Calculated properties

| compound | space group | system | functional | remark | result | measured |
|---|---|---|---|---|---|---|
| SrPtO3 | Pnma, No. 62 | - | HSE06 hybrid DFT | - | calculated band gap Eg 1.75 eV | - |
| ScNbSi | P4/nmm, No. 129 | - | r2SCAN meta-GGA | the magnetic order is undecided | largest atom-resolved magnetic moment 0.25 μ_B; saturation magnetisation μ_0M_s 0.12 T; Fermi-level spin polarization magnitude 16 %; lowest energy among non-FM spin configurations, referenced to FM 3 meV per magnetic atom | - |
| Ca3GeSe2S2 | Pmn21 | - | r²SCAN+rVV10 | - | formation energy from the elements -1.85 eV per atom | - |
| TaNb5BiTe | Pmm2 | - | r2SCAN meta-GGA | - | theoretical density 10.89 g/cm3; energy relative to the most stable decomposition products 68 meV/atom; cohesive energy of the solid 5.66 eV per atom; density of states at the Fermi level 0.42 per eV per atom | - |
| Rb2In6WMo23Se10S14 | Pm, No. 6 | - | r²SCAN+rVV10 | - | volume per atom 21.4 A^3/atom | - |
| Zr3Ni3As4 | I-43d | - | r²SCAN+rVV10 | - | theoretical density 7.81 g/cm3; energy relative to the most stable decomposition products 10 meV/atom; cohesive energy of the solid 5.46 eV per atom | - |
| Li2HoYTe4 (0001) | P-3m1, No. 164 | - | r²SCAN+rVV10 | may be polar | specific surface energy 0.91 J/m2 | - |
| AgZnAlTe3 | C222_1, No. 20 | carriers: holes | HSE06 hybrid DFT | - | smallest principal hole effective mass (HSE06) 0.45 mₑ; HSE06-calculated hole mass mh along the highest-mass direction 0.61 mₑ; assured m*_DOS,h (HSE06) 0.45 mₑ; valence-band Nv*K* at the HSE06 level 0.8; assured hole Fermi surface complexity factor (HSE06) 0.8; HSE06 minimum direct VB1–VB2 splitting near the VBM 0.05 eV | - |
| Rb3Ba10Cu2Nb15O50 | P2/m, No. 10 | - | r2SCAN meta-GGA | - | formation energy from the elements -2.96 eV per atom | - |
| PdNb7S16 | Pmma | - | r²SCAN+rVV10 | - | theoretical density 4.54 g/cm3; energy relative to the most stable decomposition products 48 meV/atom; cohesive energy of the solid 5.29 eV per atom; density of states at the Fermi level 0.27 per eV per atom | - |
| Nb3Si2Se6F6 | P321, No. 150 | - | optB86b-vdW | - | magnetization M 0.00 μ_B/atom | - |
| Sc5SiSe5 | C2/m, No. 12 | - | r²SCAN+rVV10 | - | volume per atom 21.7 A^3/atom | - |
| Sr2BN2Br | R-3m | - | r2SCAN meta-GGA | - | theoretical density 3.74 g/cm3; energy relative to the most stable decomposition products -43 meV/atom; cohesive energy of the solid 5.06 eV per atom | Sr2BN2Br (trigonal): density 3.77 g/cm³ (X-ray density) |
| Ca7CuZn8O16 | P2_1, No. 4 | - | r²SCANh | - | volume per atom 11.6 A^3/atom | - |
| Th2CSb | R-3m, No. 166 | - | r²SCAN+rVV10 | - | volume per atom 24.9 A^3/atom | - |
| Zn2Be3Si5N10 | I-4 | - | r2SCAN meta-GGA | - | magnetization M 0.00 μ_B/atom | - |
| MgNiTi3O8 | R-3m, No. 166 | - | r²SCAN+U | - | magnetization M 0.00 μ_B/atom | - |
| In4Al5As9 | I-4m2, No. 119 | - | r2SCAN meta-GGA | - | hydrogenic donor ionization energy ED 8.4 meV; hydrogenic donor radius 70.8 Å; static relative permittivity εr screening a point charge 12.0 | - |
| HfGa | Cmcm, No. 63 | - | r2SCAN meta-GGA | - | volume per atom 18.4 A^3/atom | HfGa (Pbcm): volume 18.35 Å³/atom (diffraction) |
| BeCO3 | P4_122, No. 91 | - | r2SCAN meta-GGA | - | volume per atom 10.1 A^3/atom | - |
| GaGe2Si15Te2 | C2/m, No. 12 | - | r²SCAN+D4 | - | energy barrier for interlayer sliding 2.20 meV/Å² | - |
| Hf7Rh2B11 | Cmcm | - | r2SCAN meta-GGA | - | magnetization M 0.00 μ_B/atom | - |
| Li3Mg2Zn2NbS8 | P-4 | - | SCAN | - | theoretical density 2.69 g/cm3 | - |
| Pb2Ac2O7 | Fd-3m | - | HSE06 hybrid DFT | - | calculated band gap Eg 1.83 eV | - |